First-principles data

We ran r²SCAN on stannite Cu2HgGeS4 [I-42m] and found that its lattice thermal conductivity along [001] at 300 K obtained by solving the BTE with r2SCAN force constants is 1.18 W/m-K.

When CdBeSe2 [I-42d] (temperature: 300) is calculated with r2SCAN+rVV10, the lattice thermal conductivity along [001] at 300 K obtained by solving the BTE with r2SCAN force constants is 6.32 W/m-K.

We ran r2SCAN+rVV10 on CdBe2Se3 [Cmc2_1] (temperature: 300) and found that its lattice thermal conductivity along [001] at 300 K obtained by solving the BTE with r2SCAN force constants is 12.10 W/m-K.

When Na4Ca2MgGe2N6 [C2/m] (temperature: 300) is calculated with r²SCAN, the lattice thermal conductivity along [001] at 300 K obtained by solving the BTE with r2SCAN force constants is 5.10 W/m-K.

When AlSiP [P3m1] (temperature: 300) is calculated with r²SCAN, the lattice thermal conductivity along [001] at 300 K obtained by solving the BTE with r2SCAN force constants is 83.20 W/m-K.

When Cu2HgSiS4 [I-42m] (temperature: 300) is calculated with r²SCAN, the lattice thermal conductivity along [001] at 300 K obtained by solving the BTE with r2SCAN force constants is 1.02 W/m-K.

When ZrSnO4 [P2/c] (temperature: 300) is calculated with r²SCAN, the lattice thermal conductivity along [001] at 300 K obtained by solving the BTE with r2SCAN force constants is 13.38 W/m-K.

We ran r2SCAN+rVV10 on ScTe5 [P-1] (temperature: 300) and found that its lattice thermal conductivity along [001] at 300 K obtained by solving the BTE with r2SCAN force constants is 0.54 W/m-K.

We ran r2SCAN+rVV10 on Cd5Te4S [I-4] (temperature: 300) and found that its lattice thermal conductivity along [001] at 300 K obtained by solving the BTE with r2SCAN force constants is 3.15 W/m-K.

We ran r²SCAN on CdGa4As4Se [R3m] (temperature: 300) and found that its lattice thermal conductivity along [001] at 300 K obtained by solving the BTE with r2SCAN force constants is 6.04 W/m-K.

We ran r2SCAN+rVV10 on chalcopyrite CuGaS2 [I-42d] (temperature: 300) and found that its lattice thermal conductivity along [001] at 300 K obtained by solving the BTE with r2SCAN force constants is 13.50 W/m-K. Experimentally, it has a thermal conductivity of 9.3 W/(m K) (295 K).

When Cu2CdSnTe2S2 [C2] (temperature: 300) is calculated with r²SCAN, the lattice thermal conductivity along [001] at 300 K obtained by solving the BTE with r2SCAN force constants is 4.16 W/m-K.